{"formula": "LaTlInAsSe4", "sg": "P2/m, no. 10", "xc": "SCAN", "remark": "doubtful: it includes the strain energy of another functional's geometry", "formation energy [eV per atom]": -0.83}
{"formula": "K2AgAuSe2", "sg": "C2/m, no. 12", "case": "with the lattice vectors of K2AgAuS2", "xc": "HSE", "theoretical band gap [eV]": 2.78}
{"formula": "SrCaCu2As2", "sg": "P-3m1, no. 164", "case": "uniaxial [0001] strain of +1.5%", "xc": "rSCAN", "remark": "doubtful: the gap is so narrow that the bands may be crossed or inverted", "theoretical smallest direct gap [eV]": 0.561}
{"formula": "Sc3Au2In", "sg": "P4/mmm, no. 123", "xc": "PET-OMat-S (machine-learned potential)", "lowest optical phonon at the zone centre (negative if imaginary) [cm⁻¹]": 47.39}
{"formula": "KNaPuCl6", "sg": "Cm, no. 8", "xc": "optB86b-vdW+U", "net magnetic moment [μB per atom]": 0.44}
{"formula": "CdZn3Se3Te", "sg": "Ima2", "xc": "HSE", "theoretical band gap [eV]": 1.60}
{"formula": "SnSSe", "sg": "P63mc, no. 186", "xc": "HSE", "theoretical smallest direct gap [eV]": 1.753}
{"formula": "PbSc2ZrO6", "sg": "R32, no. 155", "xc": "GGA-PBEsol", "hole mass (harmonic mean over directions) [m_e]": 2.877}
{"formula": "Y2ZrCu6", "sg": "P6/mmm, no. 191", "xc": "r²SCAN", "lattice constant a [Å]": 7.261, "lattice constant c [Å]": 3.380, "density [g/cm³]": 6.997, "mean distance to the nearest neighbour [Å]": 2.579}
{"formula": "SrPdH6", "sg": "R-3m, no. 166", "xc": "GGA-PBEsol", "refractive index at 193 nm": 1.694, "extinction coefficient at 193 nm": 0.918, "long-wavelength refractive index (mean over directions)": 2.441, "birefringence (extraordinary less ordinary index)": 0.081}
{"formula": "SrSbAsO6", "sg": "P312", "xc": "HSE06+BSE", "binding energy of the lowest direct exciton [eV]": 0.767, "energy of the lowest bright exciton [eV]": 4.455, "reflectance at 589 nm [%]": 10.31, "refractive index at 589 nm": 1.946}
{"formula": "C8H2Cl4O4", "sg": "C2/m, no. 12", "case": "under an applied pressure of 3 GPa", "xc": "evGW0@r²SCAN", "theoretical band gap [eV]": 5.79}
{"formula": "CeScSi", "sg": "I4/mmm, no. 139", "xc": "MACE-MPA-0 (machine-learned potential)", "volume [Å³ per atom]": 23.5, "measured": "volume 24.26 Å³/atom (diffraction)"}
{"formula": "Lu3S4", "sg": "I-43d, no. 220", "xc": "GGA-PBEsol", "formation energy [eV per atom]": -1.97}
{"formula": "Ca2Zr2S3O3", "sg": "Fmm2, no. 42", "xc": "GAM", "remark": "doubtful: it includes the strain energy of another functional's geometry", "formation energy [eV per atom]": -2.06}
{"formula": "CoAg3Cu4", "sg": "P2/m, no. 10", "xc": "GGA-PBEsol", "net magnetic moment [μB per atom]": 0.18}